First-principles data

ordered Cd<sub>0.5</sub>Hg<sub>0.5</sub>Se (P-4m2), under biaxial strain of +1% in the (001) plane; PBE+D3(BJ); mean atomic volume 29.2 Å³/atom
Mg2Pb (Fm-3m), at 8 GPa; EAM (force field); mean atomic volume 25.6 Å³/atom; vs experiment: Mg2Pb (Fm-3m) at ambient pressure: volume = 26.38 Å³/atom (293 K, diffraction)
lead titanium ruthenium oxide (Pb<sub>2</sub>TiRuO<sub>6</sub>) (Pmm2), under biaxial strain of +0.8% in the (001) plane; MACE-MPA-0 (machine-learned potential); mean atomic volume 12.9 Å³/atom
intermetallic AuIn<sub>4</sub> (I4/mmm); r2SCAN; mean atomic volume 24.0 Å³/atom
GaB<sub>6</sub>P<sub>7</sub> (R3m); PBEsol; mean atomic volume 12.5 Å³/atom
A15 V<sub>3</sub>Pb, -1.6% strain applied along the [111] axis; SevenNet-0 (machine-learned potential); mean atomic volume 15.8 Å³/atom; vs experiment: unstrained V3Pb (Pm-3n): volume = 15.04 Å³/atom (diffraction)
WTeO6 (P4cc), at 2.5 GPa; PET-OMAD-S (machine-learned potential); mean atomic volume 13.3 Å³/atom
stishovite (SiO2) (P42/mnm); r2SCAN; mean atomic volume 7.8 Å³/atom; vs experiment: volume = 7.79 Å³/atom (diffraction)
ordered HfPtS<sub>3.5</sub>Se<sub>0.5</sub> (Cm); r2SCAN; mean atomic volume 21.5 Å³/atom
ordered Hf<sub>0.5</sub>Zr<sub>0.25</sub>Ti<sub>0.25</sub>Si (Pm); PET-OMAD-S (machine-learned potential); mean atomic volume 16.4 Å³/atom
In3AlPAs3 (P3m1); PBE+D3(BJ); mean atomic volume 26.6 Å³/atom
cobalt nickel silicide (Co<sub>3</sub>NiSi<sub>8</sub>) (C2/m), +2% strain applied along the [100] axis; PBE; mean atomic volume 13.0 Å³/atom